First-principles data

WO2 in P63/mmc, sheet, 3 layers by rev-vdW-DF2 => electron affinity (EA) 5.3 eV
WSSe in No. 164, atomically thin sheet, 2 ML by rSCAN => electron affinity (EA) 3.5 eV
InAlSb2 in R3m, (11-20) surface, 9.0 Å film by MS2 => electron affinity (EA) 4.0 eV
Ga₃PAsSb in No. 156, (11-20) facet, 6.1 Å thin film by DFT-PBE => electron affinity (EA) 4.6 eV
c-BP, (110) facet, 19.2 Å thin film by DFT-r2SCAN => electron affinity (EA) 5.1 eV
Cs₂SiF₆ in No. 225, (110) facet, 6.3 Å thin film by HSE06@PBE => electron affinity (EA) 1.1 eV
PbSn₄Se₅ in No. 139, (110) facet, 12.0 Å thin film by DFT (LDA) => electron affinity (EA) 3.9 eV
β-Ga₂O₃, (100) facet, 18.2 Å thin film by PBE0@PBE => electron affinity (EA) 4.4 eV [measured: electron affinity = 4 eV (single crystal, (100) face, photoemission spectroscopy)]
WZ GaAs, (10-10) facet, 3.5 Å thin film by DFT-PBE => electron affinity (EA) 3.5 eV [measured: GaAs (cubic, F-43m): electron affinity = 4.07 eV]
galena (PbS) in Fm-3m, (001) surface, 9.0 Å film by AM05 => electron affinity (EA) 3.5 eV [measured: PbS (Fm-3m): electron affinity = 4.6 eV (300 K)]
Sc3AlN4 in R-3m, (11-20) surface, 4.7 Å film by DFT-r2SCAN => electron affinity (EA) 3.2 eV
rock-salt SrTe in Fm-3m, (110) surface, 4.7 Å film by vdW-DF => electron affinity (EA) 1.8 eV [measured: SrTe (Fm-3m): electron affinity = 2.4 eV (temperature dependence of conductivity and thermionic emission)]
Cd2Zn3S5 in R3m, (11-20) surface, 5.9 Å film by AM05 => electron affinity (EA) 3.6 eV
anti-CdCl2-type Cs2O in R-3m, (11-20) surface, 4.1 Å film by optB88-vdW => electron affinity (EA) 1.6 eV [measured: Cs2O (R-3m): electron affinity = 0.6 eV (n-type)]
rutile HfO₂ in No. 136, (001) facet, 8.0 Å thin film by DFT-PBEsol => electron affinity (EA) 1.9 eV [measured: HfO2 (phase not stated): electron affinity = 2.7 eV]
wurtzite CdTe, (10-10) facet, 16.2 Å thin film by DFT-PBE => electron affinity (EA) 4.2 eV [measured: CdTe (F-43m): electron affinity = 4.28 eV (p-type)]
GeP, Si substituting for Ge (site 3 of 3) in a sheet, 1 in 18 by HSE06+D3(BJ) => electron affinity (EA) 3.6 eV
Al₃NPAs in No. 156, (11-20) facet, 5.5 Å thin film by DFT-PBEsol => electron affinity (EA) 4.7 eV
CsCNS in No. 62, (100) facet, 8.2 Å thin film by DFT-PBE => electron affinity (EA) 1.4 eV
monoclinic KO₃Cl in No. 11, (010) facet, 8.4 Å thin film by DFT-r2SCAN => electron affinity (EA) 1.2 eV
chalcopyrite AgAlSe₂, (110) facet, 8.5 Å thin film by DFT-r2SCAN => electron affinity (EA) 3.8 eV
3R-WS₂ in No. 160, atomically thin sheet, 2 ML by r²SCAN+D3(BJ)-ATM => electron affinity (EA) 4.0 eV
NaYAsBr in No. 160, (11-20) facet, 16.5 Å thin film by HSE06@PBE => electron affinity (EA) 2.3 eV
ZrSn₂S₃Se₃ in No. 8, atomically thin sheet, 1 monolayer by r²SCAN+D3(BJ) (remark: doubtful) => electron affinity (EA) 5.5 eV
GaAl₄As₄Sb in No. 160, (11-20) facet, 6.2 Å thin film by DFT-PBE => electron affinity (EA) 4.9 eV
LiGaSe2 in I-42d, (110) surface, 10.4 Å film by DFT-r2SCAN => electron affinity (EA) 3.4 eV
MgBr2, sheet by rSCAN => electron affinity (EA) 2.9 eV
WMoS₄, atomically thin sheet by optB88-vdW => electron affinity (EA) 5.8 eV
2H-PbI₂, atomically thin sheet, 3 ML by HSE06@PBE => electron affinity (EA) 3.6 eV
ZnSiPAs in No. 9, (010) facet, 7.7 Å thin film by DFT-r2SCAN => electron affinity (EA) 4.6 eV
CdZnS₂ in No. 160, (11-20) facet, 3.9 Å thin film by PW91 => electron affinity (EA) 3.4 eV
SiS₂ in No. 205, (001) facet, 5.7 Å thin film by PW91 (remark: doubtful: the cells may differ in a second way, such as a distortion that only some of them made, so their differences needn't come from the stated change) => electron affinity (EA) 5.2 eV